Simulation summary

orthorhombic osmium diboride (#59) was studied in RPBE, where its mean atomic volume equals 9.4 Å³ per atom. In experiments on OsB2 (Pmmn), the volume is 9.14 Å³/atom (diffraction). Ni3V2O8 (nickel orthovanadate) (#64) was studied in B3LYP, where its mean atomic volume equals 11.0 Å³ per atom. In experiments on Ni3V2O8 (Cmce), the volume is 10.70 Å³/atom (diffraction). Heusler Ru2HfSn (Fm-3m) was studied in optB86b-vdW, where its mean atomic volume equals 16.4 Å³ per atom. Within BLYP, KLuW2O8 (KLuW) (#15) is found to have a mean atomic volume of 13.9 Å³ per atom. Experimentally, it has a volume of 12.78 Å³/atom (293 K, diffraction).